{"formula": "Zr2NbC2", "sg": "C2/m, no. 12", "xc": "r2SCAN with the coupling to phonons", "r2SCAN electronic specific heat coefficient γ, including any spin-orbit correction [mJ/(mol K²)]": 7.97}
{"formula": "AgBiP2Se6", "sg": "R-3, no. 148", "xc": "HSE06, on the structure from r2SCAN+rVV10, of the electrons alone, at long wavelengths", "HSE06 birefringence": 0.651, "refractive index from the HSE06 hybrid functional": 2.903}
{"formula": "GaAlSb2", "sg": "P-4m2, no. 115", "case": "window: 150 450", "xc": "DFT-HSE06", "remark": "with a line 66% as strong at 314 cm⁻¹", "position of the strongest Raman peak between 150 and 450 cm⁻¹ (HSE06) [cm^-1]": 210}
{"formula": "Sc4AsTe3", "sg": "P63/mmc, no. 194", "xc": "r2SCAN+rVV10", "intermediate-to-maximum principal plasma frequency ratio": 1, "fraction of incident solar radiation absorbed by a flat surface [%]": 60, "plasmonic quality factor −ε1/ε2 at 800 nm": 0.00, "reflectivity R(λ = 800 nm) [%]": 35, "variation of reflectance R with polarisation at 800 nm [points]": 2}
{"formula": "CaMg3Bi3", "sg": "R3c, no. 161", "case": "(02-21) facet", "xc": "DFT-r2SCAN", "γ_surf [J/m²]": 0.41}
{"formula": "EuGaSn", "sg": "P63/mmc, no. 194", "xc": "DFT-r2SCAN", "V/N [Å3/atom]": 26.8, "experiment": "volume 26.69 Å³/atom (292 K, diffraction)"}
{"formula": "Nb4H3Se2S6", "sg": "P-6m2", "xc": "r2SCAN+rVV10", "plasma frequency ωp along b [eV]": 1.04, "ħω_p,c [eV]": 0.14, "largest principal value of the plasma frequency tensor [eV]": 1.04}
{"formula": "Ruddlesden–Popper Sr4V3O10", "case": "wavelength: 633, thickness: 10", "xc": "r2SCAN+U", "variation of reflectance R with polarisation at 633 nm [points]": 12, "color coordinate difference a* − b*": 7.2}